* NbAs (space group I41md): DFT-PBEsol K$_{0}$ 177 GPa [observed: bulk modulus 179.6 GPa (tetragonal, powder, 300 K, high-pressure XRD)]
* Ge$_{3}$Si (space group C2/m, monoclinic), -0.8% (100) biaxial strain: Tersoff (force field) E$_{strained}$ − E$_{unstrained}$ 1.718 meV atom⁻¹, mean in-plane stress σ$_{∥}$ (positive = tensile) -1.581 GPa
* LiSbS2 (space group C2/c): DFT-r2SCAN (remark: doubtful) mean distance to the closest neighbouring atom 2.529 Å
* Hf$_{2}$ZrTiO$_{8}$ (space group P$\bar{4}$m2, tetragonal), +1.6% (001) biaxial strain: PBE0 computed direct gap E$_{g}$,dir 4.754 eV
* Ba$_{3}$Cd$_{2}$As$_{4}$ (space group C2/m, monoclinic), +1% (100) biaxial strain: DFT-PBE volume per atom 31.0 Å^3/atom [observed: unstrained Ba3Cd2As4 (C2/m): volume 29.56 Å³/atom (296 K, diffraction)]
* TiSi$_{3}$O$_{8}$ (space group R3m, rhombohedral), -4.5% [1$\bar{1}$00] uniaxial strain, lateral dimensions fixed: PET-OMat-S (machine-learned potential) E$_{strained}$ − E$_{unstrained}$ -0.217 meV atom⁻¹, axial stress under uniaxial loading (tensile positive) -2.286 GPa
* ThCr2Si2-type BaFe$_{2}$As$_{2}$: RPBE volume per atom 21.5 Å^3/atom [observed: volume 20.43 Å³/atom (293 K, diffraction)]
* HfNb$_{3}$Se$_{5}$O$_{3}$ (space group Pmm2, orthorhombic): DFT-PBEsol density of states within about 0.4 eV of the Fermi energy 0.335 states/eV per atom